Calculated properties

crystal  symmetry  system  theory  remark  enthalpy of formation [eV atom⁻¹]  measured
ordered CdSe0.75S0.25  P-43m, No. 215  -  PET-OMAD-S (machine-learned potential)  -  -0.58  -
Ba2ZrTiO6  Fm-3m, No. 225  -  GGA-PBEsol  -  -3.30  -
CoAgAl  P3m1  -  GGA-PBEsol  doubtful: it includes the strain energy of another functional's geometry  0.08  -
CaNi2Si2  I4/mmm, No. 139  -  GGA-PBE  -  -0.64  -
TaMoN2  P-3m1  -  LDA  -  -1.11  -
ordered Hf0.5Zr0.5O2  P21, No. 4  -  GGA-PBEsol  -  -3.61  -
ordered SnS1.25Se0.75  Cm, No. 8  -  PBE+D3(BJ)  -  -0.46  -
WAu3  Fm-3m, No. 225  -  GGA-PBE  -  0.53  -
In3Ag  I4/mmm, No. 139  -  SevenNet-0 (machine-learned potential)  -  0.04  -
TiSiGe  P2/c, No. 13  -  SevenNet-l3i5 (machine-learned potential)  -  -0.52  -
2H-tantalum disulfide  -  nanosheet, 1L  r²SCAN  doubtful: it includes the strain energy of another functional's geometry  -1.20  -
GeSb2SeTe3  R3m, No. 160  nanosheet, 1L  LDA  -  -0.10  -
rock-salt titanium nitride  Fm-3m, No. 225  -  GGA-PBEsol  -  -1.96  formation enthalpy -336.6 kJ/mol (face-centred cubic, 298 K)
SnGeSi  Imm2, No. 44  -  PBE+D3  doubtful: it includes the strain energy of another functional's geometry  0.10  -
ZrRuSi  P-62m, No. 189  -  vdW-DF-C09  doubtful: it includes the strain energy of another functional's geometry  -0.97  -
Ti2TaPd3Si2Ge  Pm, No. 6  -  r²SCAN  -  -0.71  -
TaInPI  P3m1, No. 156  -  LDA  doubtful: it includes the strain energy of another functional's geometry  -0.31  -
InSb3SeTe5  Pm, No. 6  nanosheet, 1L  SevenNet-0+D3(BJ) (machine-learned potential)  -  -0.14  -
α-HGaO2  Pnma  -  GGA-PBEsol  -  -1.69  formation enthalpy -1.827 eV/atom (powder, from solubility measurements and heat-capacity entropy)
BiSbSeTe2  Pm  sheet, 1 layer  LDA  doubtful: it includes the strain energy of another functional's geometry  -0.14  -
NbMo2S6  Cm, No. 8  nanosheet, 1L  PBE+D3(BJ)  -  -0.96  -
Hf3SeS5  P31m  -  LDA  doubtful: it includes the strain energy of another functional's geometry  -1.63  -
TaIrSi2  Pmn21, No. 31  -  GGA-PBEsol  doubtful: it includes the strain energy of another functional's geometry  -0.44  -
Sb4Se3Te3  Pm  -  r²SCAN  doubtful: it includes the strain energy of another functional's geometry  -0.16  -